Calculated properties

Q: What does DFT-PBEsol give for a neutral sulfur-site vacancy (6-fold site) in BaHfS3 (space group I4/mcm, No. 140) (30-atom supercell) (remark: doubtful: the moment doesn't fit the electron count, so bands are partly filled on this k-mesh)?
A: The net spin magnetic moment per cell is 0.706 Bohr magnetons and the maximum site-projected spin moment is 0.074 Bohr magnetons.

Q: What does CHGNet 0.3.0 (machine-learned potential) give for TiNbO4 (space group I-4m2)?
A: The volume per atom is 12.6 A^3/atom.

Task: estimate the PET-MAD-S 1.6 (machine-learned potential) result for PbCdSeTe(11-20) surface (space group R3m, No. 160) (4.4 Å thick film).
Answer: specific surface energy 0.16 J/m²

Q: What does DFT (LDA) give for scheelite-type CaZnF4(001) surface (11.2 Å thick film)?
A: The IP is 8.69 eV.

Q: What does DFT-PBEsol give for SrScIr4 (space group F-43m, No. 216)?
A: The density of states within about 0.4 eV of the Fermi energy is 0.771 states/eV per atom.

Task: estimate the DFT-PBE result for substitutional oxygen on the nitrogen site (next to 3 Nb and 3 Ta) in Ta2NbN3 (space group P-6m2, No. 187) (substitution level 1/12).
Answer: substitution energy -0.64 eV

Q: What does HSE06@PBE give for the (11-20) surface of Ge3Si (space group R3m) (7.9 Å film, hydrogen-capped)?
A: The electron affinity is 3.01 eV.

Task: estimate the optB88-vdW result for a neutral nitrogen-site vacancy in AlN (36-atom supercell).
Answer: calculated largest gap near EF 2.819 eV and calculated E_LUMO − E_HOMO 0.000 eV
In the lab, undoped AlN (wurtzite, P63mc) shows a band gap of 6.2 eV (298 K).

Task: estimate the PBE0 result for the (100) surface of In3Ga2As5 (space group Imm2) (6.3 Å film).
Answer: calculated VBM–CBM gap 1.62 eV

Q: What does r²SCAN+rVV10 give for Fe2PtPd (space group I4/mmm, No. 139)?
A: The density of states within about 0.2 eV of the Fermi energy is 0.577 states/eV per atom, the average vF is 4.836 10⁵ m/s, the spin polarization near the Fermi level is -51.72 % and the maximum site-projected spin moment is 3.187 Bohr magnetons.

Q: What does DFT-PBE give for TiVO4 (space group I-4m2, No. 119)?
A: The density of states within about 0.4 eV of the Fermi energy is 0.430 states/eV per atom, the spin polarization near the Fermi level is 92.15 % and the maximum site-projected spin moment is 1.076 Bohr magnetons.

Task: estimate the DFT-PBEsol result for a neutral phosphorus-on-aluminum antisite (next to 2 As and 2 P) in In2Al2P3As (space group P1, No. 1) (+0.5% biaxial strain in the (001) plane of the ordered structure, 32-atom supercell).
Answer: calculated largest gap near EF 0.712 eV

Q: What does DFT-PBEsol give for Ga4P2AsSb(010) surface (space group Cm, No. 8) (8.0 Å thick film)?
A: The electron affinity is 4.12 eV.

Q: What does MACE-MPA-0+D3(BJ) (machine-learned potential) give for the (110) surface of SnGeSi (space group C2/m) (7.9 Å film, hydrogen-capped)?
A: The surface energy referenced to the bulk and molecular H2 is 0.469 J/m².

Q: What does rSCAN give for Ga(001) surface (space group Cmce, No. 64) (6.7 Å thick film)?
A: The E_vac − EF is 4.38 eV.
Experiment gives Ga (Cmce) a work function of 4.2 eV.

Q: What does DFT-PBEsol give for vacancy-ordered double perovskite K2TiCl6?
A: The volume per atom is 25.6 A^3/atom.
Experimentally, it has a volume of 26.08 Å³/atom (diffraction).